Simulation summary

BaLuAuTe3 in Cmcm
functional: DFT-PBEsol
density: 8.227 g/cm³
average nearest-neighbor distance: 2.911 Å
lattice parameter a: 4.378 Å
b-axis lattice constant: 14.71 Å
cell length c: 11.19 Å
mean bond length at the Lu site for 6-fold coordination: 3.039 Å

V6BC3 in C2/m
functional: MACE-MPA-0 (machine-learned potential)
V/N: 10.0 Å3/atom

SrCuSn2, (001) film, about 9 Å thick
functional: DFT-HSE06
workfunction: 4.02 eV

Zr3N2S in P63/mmc
functional: DFT-r2SCAN
lattice parameter a: 3.291 Å
cell length c: 17.69 Å

CaHfO3(11-20) in R-3, 11.0 Å film
functional: DFT-HSE06
ionisation energy: 7.04 eV

Sc3RuPd2 in P4/mmm
functional: PET-OMAD-S (machine-learned potential)
G_Hill: 45.49 GPa
E_Hill: 121.3 GPa
elastic stiffness constant C11: 188.5 GPa
elastic stiffness constant C12: 80.35 GPa
elastic stiffness constant C13: 99.37 GPa
elastic stiffness constant C33: 154.6 GPa

PtPd3Bi8 in R-3, Cd_{Bi} (next to 1 Bi and 3 Pd), 1 in 16
functional: r2SCAN+SOC
density of electronic states g(E) within roughly 0.4 eV on either side of the Fermi level: 0.459 states/eV per atom

Ba4BiSe2 in I41/amd, P_{Se}, 1 in 8
functional: DFT-r2SCAN
substitution energy E_sub: 1.18 eV

IrB in P-6m2, Cl_{B}, 1 in 18
functional: DFT-r2SCAN
substitution energy E_sub: 3.63 eV

RbHS(010) in P21/m, 20.2 Å film
functional: DFT-HSE06
electron affinity (EA): 1.38 eV

LaY5Sb3As3 in Cm
functional: PET-OMAD-S (machine-learned potential)
G_Hill: 36.39 GPa
E_Hill: 92.06 GPa
max. Γ phonon freq. (computed cell): 190.7 1/cm
formation energy referenced to the C2/m phases of LaY5Sb6 and LaY5As6: 21.11 meV per atom
Poisson's ratio νH in the Hill approximation: 0.265
longitudinal acoustic velocity (polycrystalline average): 4.351 km/s

ScInS3 in Cmc21, two-dimensional crystal, 2 layers
functional: TM
remark: doubtful
electron effective mass m*: 0.82 m₀

Ni3V2O8 in Cmce, F substituting for O (site 2 of 3), 1 in 16
functional: DFT-HSE06
remark: doubtful
calculated largest eigenvalue gap in the neighborhood of the Fermi level: 2.677 eV
calculated energy gap between occupied and unoccupied states: 2.677 eV
total magnetization of the cell: 11 μ_B
largest on-site spin moment: 1.705 μ_B
expt.: undoped Ni3V2O8 (Kagome staircase, Cmce): band gap = 2.29 eV (single crystal, 300 K, optical absorption)

PtAg3 in R-3m
functional: MACE-MPA-0 (machine-learned potential)
formation energy per atom: -0.02 eV per atom

NbMo2Se4Te2, W substituting for Mo (next to 6 Se) in a sheet, 1 in 6
functional: DFT-r2SCAN
⟨d⟩ from the doped site to its 6 NNs: 2.539 Å

CaHf2Ir2(100) in I4/mmm, 6.6 Å film
functional: r2SCAN+SOC
density of electronic states g(E) within roughly 0.2 eV on either side of the Fermi level: 0.741 states/eV per atom

Sc2Pd8Te in P4/mmm
functional: DFT-r2SCAN
lattice parameter a: 4.031 Å
cell length c: 11.32 Å

Ir3Ni5Si8 in Cm, neutral Si vacancy (site 5 of 6), 32-atom cell
functional: TM
density of electronic states g(E) within roughly 0.4 eV on either side of the Fermi level: 0.294 states/eV per atom

SrMg2O3 in Immm
functional: HSE06+BSE
index of refraction n at a wavelength of 589 nm accounting for electron-hole attraction: 1.938

LuGe2TaO8 in I-4, V_{Ge}^× (site 2 of 2), 24-atom cell
functional: mTASK
calculated energy gap between occupied and unoccupied states: 1.840 eV

In2Ga3P2Sb3 in Cm
functional: r2SCAN+D3(BJ)-ATM
remark: doubtful
direction-averaged hole mass mh (harmonic mean): 0.081 m₀

Ru4Ni3(001) in C2/m, 7.6 Å film
functional: DFT-HSE06
density of electronic states g(E) within roughly 0.2 eV on either side of the Fermi level: 0.861 states/eV per atom

MgZn3STe3 in Pm
functional: DFT-PBEsol
lattice parameter a: 7.279 Å
b-axis lattice constant: 4.212 Å
cell length c: 7.374 Å
density: 4.935 g/cm³
average nearest-neighbor distance: 2.502 Å
lattice angle β of the conventional cell: 109.0 °

MnPd4Cu4, (110)-oriented film, about 11 Å thick (on the ordered crystal's own axes), with Au for the outermost Cu
functional: DFT-HSE06
workfunction: 4.98 eV

Na2CdSnS4 in I-4, (100) surface, 9.7 Å film
functional: DFT-r2SCAN
surface energy σ: 0.40 J/m^2

Ta4V2C3 in P3m1, O_{i}^×, 36-atom cell, from the pure elements
functional: WC
remark: doubtful: it includes the strain energy of another functional's geometry
defect formation energy: -2.71 eV

In2Al2BAs4P in Cm
functional: PET-OMat-S+D3(BJ) (machine-learned potential)
G_Hill: 33.75 GPa
E_Hill: 87.54 GPa
max. Γ phonon freq. (computed cell): 598.1 1/cm
formation energy referenced to the Cm phases of In2Al2BP5 and In2Al2BAs5: 23.72 meV per atom
Poisson's ratio νH in the Hill approximation: 0.297
empirical-model Hv: 5.097 GPa

BaSn2F5I in Pmma
functional: DFT-HSE06
calculated largest eigenvalue gap in the neighborhood of the Fermi level: 3.197 eV
calculated energy gap between occupied and unoccupied states: 3.197 eV

La2Zn3AlGe4 in C222, Ni substituting for Ge (site 1 of 3), 1 in 12
functional: SOGGA
density of electronic states g(E) within roughly 0.4 eV on either side of the Fermi level: 0.378 states/eV per atom

Co3Ni in Pmmn
functional: DFT-PBEsol
formation energy per atom: -0.02 eV per atom

PtOF2, two-dimensional crystal
functional: DFT-r2SCAN
electron affinity (EA): 8.26 eV

LaMn3Ge2 in P63/mmc
functional: DFT-r2SCAN
remark: doubtful
V/N: 19.1 Å3/atom